We ran HSE06 on Al₂AsGa₂Sb₃ (Pmm2) (Pmm2-type ordering) and found that its volume is 27.5 Å³ per atom.

When BeCP₂ (I-42d) is calculated with LDA, the volume is 18.0 Å³ per atom.

We ran WC on BiSc (Pm-3m) and found that its volume is 24.7 Å³ per atom.

When wurtzite BP (P63mc) is calculated with HSE06, the volume is 11.5 Å³ per atom. In the lab, BP (F-43m) shows a volume of 11.77 Å³/atom (diffraction).